WC gives tetragonal ordered Ba0.75Sr0.25 [P4/mmm] a mean atomic volume of 51.9 Å³/atom.
AM05 predicts that monoclinic SrH2SnO2BrCl [Cm] has a calculated band gap of 2.75 eV.
DFT (LDA) gives tetragonal Ga4LaSr [I-4m2] a formation energy of -0.58 eV atom⁻¹.
DFT-HSE06 gives orthorhombic Zn5Hf [Cmmm] a mean atomic volume of 16.0 Å³/atom.
rVV10 gives monoclinic PbSbO2F [P2_1/m] a bulk elastic modulus of 28 GPa.
DFT-r2SCAN gives monoclinic SnHgCdMgO4 [Cm] a ⟨d⟩ from the Sn site to its 4 NNs of 2.058 Å.
DFT-PBEsol gives monoclinic AlZnSiN3 [P2_1] a lowest q = 0 optical phonon frequency ν_opt (minus sign if imaginary) of 151.6 1/cm, an average electronic part of the relative permittivity of 5.004 and a polarization-averaged long-wavelength refractive index of 2.237.
DFT-PBEsol gives tetragonal InCd2LiSe4 [I-42m] a Θ_D (elastic) of 186.0 K.
DFT-r2SCAN predicts that YCuAu2 [I4/mmm] has a mean atomic volume of 19.0 Å³/atom.
DFT-r2SCAN gives tetragonal GaAg2BS4 [I-4] a lattice parameter along the a axis of 5.610 Å, a unit-cell parameter c of 9.545 Å, a calculated density of 4.693 g/cm^3, an average nearest-neighbor distance ⟨d_NN⟩ of 2.139 Å and an average nearest-neighbor distance for sulfur atoms of 1.940 Å.
HISS+SOC predicts that hexagonal ordered In0.875Al0.125 [P-6m2] has a calculated band gap of 0.00 eV.
PET-MAD-S 1.6 (machine-learned potential) gives tetragonal BiBa2 [I4/mmm] a formation energy of -1.03 eV atom⁻¹.
DFT-PBEsol predicts that ZrTiNb2N4 [Pmm2] has a mean atomic volume of 10.5 Å³/atom.
HISS predicts that tetragonal SnCd4Se5 [I4/mmm] (-2% strain applied along the [110] axis) has a calculated band gap of 0.00 eV.
PET-OMAD-S (machine-learned potential) gives TlSe-type InKS2 an elastic modulus C44 of 8.46 GPa, a polycrystalline Poisson's ratio ν (Hill average) of 0.270, a polycrystalline longitudinal sound velocity of 3.435 km/s, a shear sound speed (polycrystalline) of 1.929 km/s and a Θ_D (elastic) of 219.1 K.
DFT-r2SCAN predicts that monoclinic TiGeO4 [P2/c] has a ⟨d⟩ from the Ti site to its 6 NNs of 1.962 Å.
DFT-HSE06 predicts that rhombohedral Hf2OSe [R3m] has an electronic density of states near the Fermi level (within about 0.2 eV) of 0.280 states/eV per atom and an average Fermi velocity of 5.278 10⁵ m/s.
In the lab, unstrained ZnO (P63mc) shows a highest zone-centre phonon of 551.7 cm⁻¹ (single crystal, 10 K, inelastic neutron scattering). DFT-HSE06 predicts that trigonal zinc(II) oxide (ZnO) [P3m1] ((0001) in-plane biaxial strain of +1.2%) (remark: without LO-TO splitting) has an ω_max(Γ) of 561 1/cm.
MS2 predicts that cubic CuNiMg2 [Fm-3m] has a formation energy of -0.04 eV atom⁻¹.
EAM (force field) predicts that hexagonal Ni3Ti4 [P6/mmm] has a bulk elastic modulus of 127 GPa.
In the lab, unstrained CrSi2 (P6222) shows a band gap of 0.34 eV (300 K, bulk sample). PBEsol+DMFT predicts that C40 chromium disilicide [P6_222] (+3% strain applied along the [11-20] axis) has a calculated band gap of 0.28 eV.
optB88-vdW gives triclinic AlZnCl4 [P-1] (remark: doubtful) a directional harmonic mean hole mass ⟨1/m_h*⟩⁻¹ of 4.313 m0.
DFT-r2SCAN gives tetragonal In3Al3Ni2Co4 [I4/mmm] a net magnetization of 0.26 Bohr magnetons per atom.
DFT-PBEsol predicts that TiWP [Pmmn] (remark: without LO-TO splitting) has an ω_max(Γ) of 400 1/cm.